Mg₃Hg₄Se₂Te₅ (R3m, No. 160), +1.6% uniaxial strain along [0001], other dimensions held
functional: DFT (PBEsol)
theoretical electronic band gap: 0.00 eV

SnSTe (Pm, No. 6), Pm order with 63% unlike pairs
functional: OFR2
theoretical electronic band gap: 0.00 eV

HoIn₂O₄Cl (P4/mmm, No. 123)
functional: DFT (r2SCAN)
remark: doubtful: the cell isn't fully relaxed
theoretical electronic band gap: 0.00 eV

D019 WCo3 (P63/mmc), +2.4% biaxial strain in the (0001) plane
functional: PBEsol+DMFT
theoretical electronic band gap: 0.00 eV

TiSnPtS₆ (P3m1, No. 156), -0.8% biaxial strain in the (0001) plane
functional: DFT-LDA
theoretical electronic band gap: 0.23 eV

BeO (P4₂/mnm, No. 136), -1% uniaxial strain along [100]
functional: DFT (PBEsol)
theoretical electronic band gap: 7.14 eV
lab value: unstrained BeO (wurtzite, P63mc): band gap = 10.6 eV

TiZrVTe6 (Cm), +0.8% biaxial strain in the (001) plane
functional: hybrid DFT (HSE06)
theoretical electronic band gap: 0.00 eV

Li₂MoSe₄ (Fd3̄m, No. 227)
functional: evGW0@r²SCAN
theoretical electronic band gap: 1.40 eV

ZnSeO₄ (I4₁/a, No. 88), +1.5% uniaxial strain along [100]
functional: HSE06+D3(BJ)
theoretical electronic band gap: 4.07 eV

SbNiF₆ (R3̄, No. 148), at 3 GPa
functional: DFT (PBEsol)
theoretical electronic band gap: 0.00 eV

CdNb₂O₆ (C2/m, No. 12), -3.6% biaxial strain in the (001) plane
functional: hybrid DFT (HSE06)
theoretical electronic band gap: 4.92 eV

YScZnIn (P4/nmm)
functional: DFT (r2SCAN)
theoretical electronic band gap: 0.00 eV

Pb2CdSnSe2S2 (Pm), +1.6% biaxial strain in the (100) plane
functional: hybrid DFT (HSE06)
theoretical electronic band gap: 0.26 eV

Mg₂HgSe₂Te (Cm, No. 8)
functional: CAM-B3LYP
theoretical electronic band gap: 4.54 eV

La₂TiZnAs₂O₂ (P4̄m2, No. 115), -0.75% uniaxial strain along [100]
functional: PBEsol+DMFT
theoretical electronic band gap: 0.00 eV

Sc₂GaAlN₄ (I4̄, No. 82), +3% uniaxial strain along [110], other dimensions held
functional: GW (G0W0@HSE06)
theoretical electronic band gap: 4.19 eV

Sr₄Zr₃O₁₀ (I4/mmm, No. 139)
functional: hybrid DFT (HSE06)
theoretical electronic band gap: 4.78 eV

SrTaB₄ (P6/mmm, No. 191)
functional: PBEsol+SOC
theoretical electronic band gap: 0.00 eV

Cu₃AsTe₄ (I4̄2m, No. 121)
functional: HSE12s
theoretical electronic band gap: 0.00 eV

dolomite CaMgC2O6 (R-3)
functional: hybrid DFT (HSE06)
theoretical electronic band gap: 7.21 eV

Hg2Cd4S3Se3 (P3m1), +1.6% biaxial strain in the (0001) plane
functional: evGW0@r²SCAN
theoretical electronic band gap: 0.77 eV

In₃S₄ (Fd3̄m, No. 227)
functional: LDA (VWN)
theoretical electronic band gap: 0.00 eV

Ga₂Al₃N₅ (C2/m, No. 12)
functional: PBE0
theoretical electronic band gap: 4.67 eV
lab value: Al0.6Ga0.4N (alloy, wurtzite, P63mc): band gap = 4.72 eV (film, 295 K, optical transmission)

Hg₆SSeTe₄ (P3m1, No. 156), on the lattice of Cd6SSeTe4
functional: MS0
theoretical electronic band gap: 0.00 eV